DFT results

crystal & space group & functional & formation energy [eV per atom] & expt. \\
\hline
rhombohedral sodium molybdenum selenide (Na3MoSe3) & R-3 & r²SCAN & -0.99 & - \\
hexagonal Mg-Pt-Au-Al compound Mg3PtAu2Al3 & P-62m & r²SCAN & -0.65 & - \\
rhombohedral lead titanium technetium oxide (Pb2TiTcO6) & R-3 & r²SCAN & -2.01 & - \\
rhombohedral lanthanum iron oxide (La4Fe3O12) & R-3 & r²SCAN & -2.71 & - \\
monoclinic cesium hexachlorotantalate & C2/c & HSEsol & -1.73 & CsTaCl6 (phase not stated): formation enthalpy -1410 kJ/mol (single crystal, 298 K) \\
monoclinic sodium copper oxide (Na4CuO4) & C2/m & r²SCAN & -1.20 & - \\
tetragonal Sr-Ag-Zn-Ga compound Sr3Ag2Zn4Ga6 & I4/mmm & PBEsol & -0.36 & - \\
tetragonal Mg-Pt-Pb compound Mg2Pt2Pb & P4/mbm & r²SCAN & -0.59 & - \\
cubic cobalt scandium telluride (CoScTe) & F-43m & PBE & -0.78 & - \\
monoclinic lithium europium niobium nitride (Li4EuNbN4) & P2/m & r²SCAN & -0.91 & - \\
orthorhombic OsLiO2F2 & P2_12_12 & r²SCAN & -1.99 & - \\
monoclinic calcium rhenium technetium oxide (Ca2ReTcO6) & P2_1/c & r²SCAN & -2.38 & - \\
tetragonal mercury cadmium selenide (Hg3CdSe4) & I-42m & r2SCAN+rVV10 & -0.35 & - \\
cubic Mg-Ti-Sn compound MgTi2Sn & Fm-3m & r²SCAN & -0.04 & - \\
tetragonal tantalum ruthenium iridium boride (Ta2Ru5IrB) & P4/nmm & r²SCAN & -0.46 & - \\
triclinic titanium oxide (Ti8O11) & P1 & r2SCAN+U & -2.99 & - \\
KMg2Fe3S7 & R3m & r²SCAN & -0.95 & - \\
orthorhombic cerium manganese nitride (Ce2MnN3) & Immm & r²SCAN & -1.48 & formation enthalpy -928 kJ/mol, or -1.603 eV/atom (oxide-melt drop solution calorimetry) \\
cubic ArTlTaCl6 & F-43m & r2SCAN+rVV10 & -1.42 & - \\
triclinic cesium chromium phosphide (Cs2CrP2) & P-1 & r2SCAN+rVV10 & -0.50 & - \\
hexagonal Ca-Ni compound CaNi5 & P6_3mc & r²SCAN & 0.08 & - \\
orthorhombic cesium manganese tin sulfide (CsMn2SnS6) & Cmcm & PBE & -0.71 & - \\
BaOs4P12 & Im-3 & PBE & -0.54 & - \\
monoclinic Ga2Se2S & Cc & r²SCAN & -0.73 & - \\
Li2FeF4 & Pbam & r2SCAN+U & -2.88 & - \\
hexagonal lutetium rhodium germanide (Lu2Rh3Ge) & P6_3/mmc & r²SCAN & -0.94 & - \\
rhombohedral lithium metaarsenate & R3c & r2SCAN+U & -1.66 & - \\
rhombohedral cesium lutetium chromium sulfide (Cs2LuCrS4) & R-3m & r2SCAN+rVV10 & -1.65 & - \\
monoclinic potassium iron fluoride (KFe2F6) & C2/m & r2SCAN+rVV10 & -2.69 & - \\
tetragonal lithium ozonide & I4_1md & r²SCAN & -0.62 & - \\
triclinic lithium thallium aluminum fluoride (Li3Tl2Al2F11) & P1 & r²SCAN & -3.17 & - \\
orthorhombic AuTe2Cl & Cmcm & r2SCAN+D4 & -0.30 & - \\